PET-MAD-S 1.6 (machine-learned potential) gives Sn3C2Ge (space group Cmc21) an elastic Debye temperature of 351.2 K. r2SCAN gives CuNiCo₂ (space group Pmm2, #25) (-1.2% biaxial strain in the (001) plane) a density of states within about 0.2 eV of the Fermi level of 0.838 states/eV per atom, a mean Fermi velocity of 3.225 10⁵ m/s, a spin polarisation near the Fermi level of -67.36 %, a largest spin moment on one atom of 1.908 μB, an energy relative to the unstrained cell of 3.539 meV/atom and a mean in-plane stress, positive in tension of -4.296 GPa. MACE-MPA-0 (machine-learned potential) gives GeSi₃C₆ (space group Cm, #8) (+2% biaxial strain in the (001) plane) (remark: doubtful: this method may have relaxed the cell to another structure than the given one) a volume of 10.5 Å³ per atom. PBEsol gives SnSi₃ (space group P3m1, #156) (on the lattice of GeSi3) a density of states within about 0.2 eV of the Fermi level of 0.124 states/eV per atom. PET-OMAD-S+D3(BJ) (machine-learned potential) gives InGa7Se4S4 (space group Cm) a lowest optical phonon at the zone centre (negative if imaginary) of 23.24 cm⁻¹. MACE-MPA-0 (machine-learned potential) predicts that BiNbNa₂O₆ (space group R-3, #148) has a volume of 13.1 Å³ per atom. r2SCAN predicts that Ba₃BPO₇ (space group P6₃mc, #186) (-0.75% uniaxial strain along [0001]) has a lattice constant a of 5.530 Å, a lattice constant c of 14.59 Å, a density of 4.863 g/cm³, a mean distance to the nearest neighbour of 1.772 Å, a shortest distance from O to its first shell of neighbours of 1.392 Å and a longest distance from O to its first shell of neighbours of 1.540 Å. Measurements on unstrained Ba3BPO7 (hexagonal, P63mc) find a density of 4.883 g/cm³ (calculated from X-ray cell). Measurements on unstrained Ba3BPO7 (P63mc) find a = 5.49, c = 14.755 Å. PET-OMAD-S (machine-learned potential) gives TaNb3N4 (space group P-6m2) (+1.5% biaxial strain in the (0001) plane, other dimensions held) an energy relative to the unstrained cell of 9.991 meV/atom and a mean in-plane stress, positive in tension of 9.655 GPa. rigid-ion Morse (force field) predicts that SnGe₂SiO₈ (space group Pm, #6) (-4.5% uniaxial strain along [010]) has a volume of 9.6 Å³ per atom. r2SCAN predicts that PbAl2HfO6 (space group R32) has a mean electron effective mass of 0.93 electron masses. GFN1-xTB (tight binding) predicts that TiO2 (space group P3221) (-0.8% uniaxial strain along [1-100]) has a hole mass (harmonic mean over directions) of 2.647 m_e, an energy relative to the unstrained cell of 0.157 meV/atom and a uniaxial stress, positive in tension of -0.368 GPa. Experimentally, unstrained TiO2 (anatase, I41/amd) has a hole mass of 0.8 m_e (298 K). RPBE gives NbTi₃ZrN₅ (space group I4mm, #107) a density of states within about 0.2 eV of the Fermi level of 0.408 states/eV per atom. PBE0 predicts that cubic TiSrO₃ (space group Pm-3m, #221) (at 4 GPa) has a computed smallest direct gap of 4.479 eV. As measured, TiSrO3 (perovskite, Pm-3m) at ambient pressure has a smallest direct gap of 3.75 eV (ellipsometry). PBE predicts that Co₄NbTa (space group P-3m1, #164) has a volume of 12.7 Å³ per atom. r2SCAN+rVV10 predicts that MgGeO₃ ilmenite has a volume of 9.6 Å³ per atom. In experiments on it, the volume is 9.67 Å³/atom (diffraction). r2SCAN predicts that AlGaNP (space group P3m1, #156) has a bulk modulus of 119 GPa. PBE gives NbRuPb₂O₆ (space group I4/m, #87) a net magnetic moment of 0.10 μB per atom. PBEsol predicts that a 2D slab of MoHfS₄ has a mean distance to the nearest neighbour of 2.435 Å, a height between the outermost atoms of 3.154 Å, a lattice constant a of 3.284 Å, a lattice constant b of 5.813 Å and a mean distance from the Hf site to its 6 nearest neighbours of 2.518 Å. PBE predicts that L10 PdFe (remark: without LO-TO splitting) has a highest zone-center phonon frequency of 215 cm⁻¹. PBE predicts that AlGaO₃ (space group Cm, #8) has a volume of 10.3 Å³ per atom. PBE gives Sn₃Ge₃N₈ (space group R-3m, #166) a volume of 11.9 Å³ per atom. PBE predicts that YCoGa9 (space group P63/mmc) has a lattice constant a of 7.629 Å and a lattice constant c of 7.793 Å. PBE+U predicts that Ta₂NiPb₃O₉ (space group Cm, #8) has a lattice constant a of 5.768 Å, a lattice constant b of 17.35 Å, a lattice constant c of 4.102 Å and a β of the conventional cell of 90.50 °. r2SCAN predicts that GaAlIn₆S₈ (space group Amm2, #38) has a volume of 25.8 Å³ per atom. LDA gives GaIn₃Sc₂N₆ (space group Cm, #8) (-1.2% biaxial strain in the (001) plane) a computed smallest direct gap of 1.384 eV. PBE predicts that α-MnAs (space group P6₃/mmc, #194) has a density of states within about 0.2 eV of the Fermi level of 0.677 states/eV per atom, a mean Fermi velocity of 3.479 10⁵ m/s, a spin polarisation near the Fermi level of -20.92 % and a largest spin moment on one atom of 2.964 μB. Measurements on it find an ordered moment of 3.5 μB (NiAs type, powder, for Mn, 130 K, magnetic form factor extrapolated to zero scattering vector, neutron diffraction). PET-OMat-S (machine-learned potential) predicts that GeGa₂Te₄ (space group I-4m2, #119) (remark: without LO-TO splitting) has a highest zone-center phonon frequency of 196 cm⁻¹. GFN1-xTB (tight binding) predicts that wurtzite InAs (space group P63mc) has a shear modulus (Hill average) of 14.08 GPa, a Young's modulus (Hill average) of 38.81 GPa, an elastic constant C11 of 72.21 GPa, an elastic constant C12 of 45.84 GPa, an elastic constant C13 of 37.92 GPa and an elastic constant C33 of 90.84 GPa. Experiment gives InAs (F-43m) a shear modulus of 29.5 GPa (isotropic average of measured elastic constants) and a Young's modulus of 76 GPa (polycrystal). PBEsol predicts that NbCrC (space group P4/nmm) has a density of states within about 0.2 eV of the Fermi level of 0.551 states/eV per atom. LDA predicts that PbGeMo₂Te₆ (space group R3, #146) (+1% biaxial strain in the (0001) plane) has a net magnetic moment of 0.39 μB per atom. PBE predicts that NiAs-type MnSe (space group P6₃/mmc, #194) (+0.5% uniaxial strain along [1-100]) has a volume of 19.2 Å³ per atom. When unstrained MnSe (P63mc) is measured, the volume is 24.70 Å³/atom (diffraction). PBEsol predicts that TaLaBa₂O₆ (space group Pmm2, #25) (remark: without LO-TO splitting) has a highest zone-center phonon frequency of 781 cm⁻¹.